DFT results

With r2SCAN with HSE06 band edges, we obtain for H in an interstitial position in Ca<sub>3</sub>(BO<sub>3</sub>)<sub>2</sub> (calcium orthoborate) [R-3c] (at the chemical potential limit most favorable to the defect) a formation energy at the VBM for charge state +1 of -1.36 eV and a formation energy at the VBM for charge state -1 of 5.85 eV.
Calculations on NbAg<sub>3</sub>Se<sub>2</sub>S<sub>2</sub>(110) [Cmm2] (top layer half a layer of Ag, then Se, from the bulk band edges) with r2SCAN+rVV10 yield an ionisation energy of 4.60 eV.
Calculations on a N substitutional on O in theta-aluminum oxide (Wyckoff 4i, x = 0.5, y = 0, z = 0.76, growth conditions giving the defect its lowest formation energy) with r2SCAN with HSE06 band edges yield a formation energy for E<sub>F</sub> in the middle of the band gap of 2.04 eV.
With DFT-r2SCAN, we obtain for the (010) surface of CaGe2O5 [Pbam] (ending in half a plane of Ge2O2 over O) a computed surface band gap of 2.88 eV.
Calculations on a Li substitutional on Zn in Zn<sub>4</sub>P<sub>6</sub>ON<sub>12</sub> [I-43m] with r2SCAN with HSE06 band edges yield an unpaired electron number in the q = 0 state of 1 and an unpaired electron number in the q = -1 state of 0.00.
Calculations on CoBaS<sub>2</sub> [P-1] with DFT-r2SCAN yield a mean atomic volume of 23.1 Å3/atom. As measured, CoBaS2 (Cmme) has a volume of 23.35 Å³/atom (295 K, diffraction).
Calculations on the (01-1) face of Co<sub>2</sub>B<sub>2</sub>O<sub>5</sub> (cobalt pyroborate) [P-1] (top layer O, then Co) with r2SCAN+U yield an onset of empty surface states below the bulk CB edge of 0.16 eV and a scalar surface stress ½ Tr f (positive if tensile) of 1.9 N/m.
With r2SCAN+rVV10 with HSE06 band edges, we obtain for a Zn vacancy defect in ZnMg<sub>4</sub>Se<sub>5</sub> [R3m] (remark: further charges may be stable) an unpaired electron number in the q = +2 state of 0.00, an unpaired electron number in the q = -1 state of 1 and an unpaired electron number in the q = -2 state of 0.00.